Computed values

CuInBi [P63mc] by PET-OMAD-S (machine-learned potential) => volume per atom 23.2 Å³/atom
D1a Ni<sub>4</sub>Mo by DFT (PBEsol) => volume per atom 11.2 Å³/atom; vs measured: volume = 11.66 Å³/atom (diffraction)
B<sub>4</sub>PAsSb<sub>2</sub> [R3m], +1% uniaxial strain along [11-20] by DFT-LDA => volume per atom 15.1 Å³/atom
HfSiC<sub>2</sub> [P3m1], -1% uniaxial strain along [0001] by PET-OMAD-S+D3(BJ) (machine-learned potential) => volume per atom 12.7 Å³/atom
SrMg2Sn2 [I4/mmm] by r2SCAN meta-GGA => volume per atom 28.2 Å³/atom
Ni<sub>2</sub>AlMo<sub>3</sub> [P3m1] by HSE06 hybrid DFT => volume per atom 13.8 Å³/atom
Cd<sub>2</sub>AgCuBa<sub>2</sub>S<sub>5</sub> [Cm] by DFT (PBEsol) => volume per atom 22.6 Å³/atom
Ca2AuSb [Fm-3m] by DFT (PBEsol) => volume per atom 25.3 Å³/atom
Nb<sub>2</sub>Hf<sub>2</sub>CN<sub>3</sub> [Cmmm] by GAM => volume per atom 11.5 Å³/atom
In<sub>2</sub>ZnS<sub>2</sub>Se<sub>2</sub> [P1], at 8 GPa by HSE06 hybrid DFT => volume per atom 22.2 Å³/atom
PtAu3 [C2/m], +2.4% biaxial strain in the (001) plane by DFT (PBEsol) => volume per atom 16.6 Å³/atom
BeZn3O4 [I-42m], at 2.5 GPa by DFT (PBEsol) => volume per atom 10.1 Å³/atom
AlYN<sub>2</sub> [P3m1], -1% biaxial strain in the (10-10) plane by r2SCAN meta-GGA => volume per atom 14.1 Å³/atom
PtNb<sub>3</sub>Hf<sub>2</sub> [R-3m] by r2SCAN+SOC => volume per atom 19.0 Å³/atom
CuSrGe [I4<sub>1</sub>md] by r2SCAN+SOC => volume per atom 22.9 Å³/atom
SrHfNiAs2 [I-4m2] by r2SCAN+rVV10 => volume per atom 21.3 Å³/atom
Pd<sub>2</sub>Nb [I4/mmm] by r2SCAN meta-GGA => volume per atom 15.9 Å³/atom
MoNbV<sub>2</sub>C<sub>3</sub> [R3m] by SG4 => volume per atom 10.6 Å³/atom
Cu<sub>2</sub>Mo<sub>3</sub> [I4/mmm] by r2SCAN+SOC => volume per atom 14.1 Å³/atom
Sc2HfInC [P4/mmm], +1.5% uniaxial strain along [110] by HSE06 hybrid DFT => volume per atom 18.6 Å³/atom
WTa<sub>2</sub>SiC<sub>4</sub> [P3m1] by OFR2 => volume per atom 12.8 Å³/atom
AgCuIn2Te4 [I-42m], -1% biaxial strain in the (001) plane by r2SCAN meta-GGA => volume per atom 31.9 Å³/atom
Fe<sub>2</sub>BaC<sub>2</sub> [I4/mmm] by BLYP => volume per atom 14.7 Å³/atom
Zr<sub>4</sub>CB<sub>3</sub> [P2/m] by DFT (PBEsol) => volume per atom 13.9 Å³/atom
In3BP3Sb [P3m1] by DFT (PBEsol) => volume per atom 23.7 Å³/atom
In<sub>2</sub>ZnSc<sub>3</sub> [P4/mmm] by PET-MAD-S 1.6 (machine-learned potential) => volume per atom 21.1 Å³/atom
SrLaGe4 [I-4m2] by r2SCAN meta-GGA => volume per atom 24.7 Å³/atom
Rb<sub>2</sub>TiF<sub>6</sub> (rubidium hexafluorotitanate(IV)) [Fm-3m] by r2SCAN meta-GGA => volume per atom 17.4 Å³/atom
Zn3STe2 [P3m1] by Stillinger-Weber (force field) => volume per atom 25.5 Å³/atom
Al2B3P4Sb [R3m] by DFT (PBEsol) => volume per atom 16.2 Å³/atom
BiSbTe<sub>5</sub> [Cm] by rev-vdW-DF2 => volume per atom 35.7 Å³/atom
Sn<sub>2</sub>HgMgAs<sub>3</sub>P [P1], +2.25% biaxial strain in the (001) plane by r2SCAN meta-GGA => volume per atom 27.8 Å³/atom